Computed values

We ran r2SCAN on InBAs2 (P-4m2) (remark: doubtful: the gap is so narrow that the bands may be crossed or inverted) and found that its computed direct band gap is 0.087 eV.
We ran GW (G0W0 from PBEsol) on ZnO and found that its computed direct band gap is 2.049 eV. In experiments on it, the band gap is 3.37 eV (wurtzite, bulk).
When KLaS2 (R-3m) is calculated with HSE03, the computed direct band gap is 3.567 eV.
When ScAl2N3 (P3m1) is calculated with PBEsol, the computed direct band gap is 2.996 eV.
When cubic CeO2 ([111] axis strained by +2%, remaining dimensions unchanged) is calculated with LAK, the computed direct band gap is 2.160 eV. Experimentally, unstrained CeO2 (cubic fluorite, Fm-3m) has a smallest direct gap of 3.27 eV (powder, UV-vis absorption).
We ran HSE06@PBE on Ga3AlAs4 (I-42m) and found that its computed direct band gap is 1.588 eV. Experimentally, Ga0.75Al0.25As (alloy, F-43m) has a band gap of 1.81 eV (film, 300 K, direct, reflectivity).
We ran HSE06@PBE on GaAlPSb (P3m1) and found that its computed direct band gap is 0.839 eV.
When hexagonal diamond Si (P6_3/mmc) (P = 2 GPa) is calculated with GW (G0W0 from PBE), the computed direct band gap is 1.694 eV. In the lab, Si (phase not stated) at ambient pressure shows a smallest direct gap of 3.4 eV (4.2 K, at Γ point).
When YScAlN3 (P3m1) is calculated with PBE0, the computed direct band gap is 3.310 eV.
We ran LDA on Ca3Bi2 (P-3m1) and found that its computed direct band gap is 0.343 eV.
When CdTe is calculated with HSE06@PBE, the computed direct band gap is 1.445 eV. Experimentally, it has a band gap of 1.4 eV (zincblende).
When KF (Fm-3m) ((001) in-plane biaxial strain of -1%) is calculated with GW (G0W0 from LDA), the computed direct band gap is 10.25 eV. In the lab, unstrained KF (rock-salt, Fm-3m) shows a band gap of 11.0 eV (approximate).
When Li2CuSb (F-43m) (-2% uniaxial strain parallel to [111]) is calculated with PBE0, the computed direct band gap is 2.240 eV.
We ran PBEsol0 on RbN3 (P4/mmm) (+3% biaxial strain in (100), no Poisson relaxation) and found that its computed direct band gap is 5.566 eV.
We ran HSE06@PBE on NaInO2 (R-3m) ((0001) in-plane biaxial strain of +3.6%) and found that its computed direct band gap is 3.322 eV. As measured, unstrained NaInO2 (rhombohedral delafossite, R-3m) has a band gap of 3.9 eV (powder, diffuse reflectance spectroscopy).
When rock-salt SrS ((111) in-plane biaxial strain of +4.5%) is calculated with HSE06@PBE, the computed direct band gap is 3.909 eV. When unstrained SrS (NaCl structure, Fm-3m) is measured, the smallest direct gap is 4.83 eV (2 K, at X).
We ran rev-vdW-DF2 on cubic Rb2S and found that its computed direct band gap is 2.287 eV.
We ran PBE0 on SnSi2 (P3m1) and found that its computed direct band gap is 1.376 eV.
When LiC (Immm) (P = 8 GPa) is calculated with GW (G0W0 from PBEsol), the computed direct band gap is 5.305 eV.
When Li3Sb (Fm-3m) (+0.8% uniaxial strain parallel to [110]) is calculated with PBE0@PBE, the computed direct band gap is 3.737 eV. When Li3Sb (Fm-3m) is measured, the smallest direct gap is 3.1 eV (film, optical).
When CaZn2As2 (P-3m1) (P = 6 GPa) is calculated with GW (G0W0 from PBE), the computed direct band gap is 1.290 eV.
We ran HSE06@PBE on KMgBi (P4/nmm) and found that its computed direct band gap is 1.074 eV. When it is measured, the band gap is 0.02 eV (single crystal, 5.2 K, scanning tunnelling spectroscopy).
When Al4P3N (R3m) is calculated with mBJ, the computed direct band gap is 1.284 eV.
We ran PBEsol on Al2BAs3 (I-4m2) and found that its computed direct band gap is 0.820 eV.
We ran LDA on CuAu-ordered GaAlN2 (P-4m2) (+0.8% biaxial strain in the (001) plane) and found that its computed direct band gap is 2.998 eV.
When 2H-SiC (P63mc) (at 4 GPa) is calculated with PBE, the computed direct band gap is 3.976 eV. As measured, SiC (cubic, F-43m) at ambient pressure has a smallest direct gap of 6.0 eV (300 K).
We ran GW (G0W0 from PBE) on zinc-blende ZnS (F-43m) (+3% biaxial strain in the (001) plane) and found that its computed direct band gap is 3.123 eV. Measurements on unstrained ZnS (sphalerite, F-43m) find a band gap of 3.6 eV.
When Cs2PdC2 (P-3m1) is calculated with PBEsol, the computed direct band gap is 1.692 eV.
We ran PBE on ordered AlP0.5As0.5 (P3m1) (+3.6% biaxial strain in (0001), no Poisson relaxation) and found that its computed direct band gap is 1.468 eV.
When ordered ZnS0.5Te0.5 (P3m1) is calculated with PBEsol, the computed direct band gap is 0.202 eV.
We ran HSE06@PBE on CsBr (Fm-3m) (constrained to the CsCl lattice) and found that its computed direct band gap is 5.907 eV. When unstrained CsBr (Pm-3m) is measured, the band gap is 7.3 eV.
When KYS2 (R-3m) is calculated with PW91, the computed direct band gap is 3.026 eV.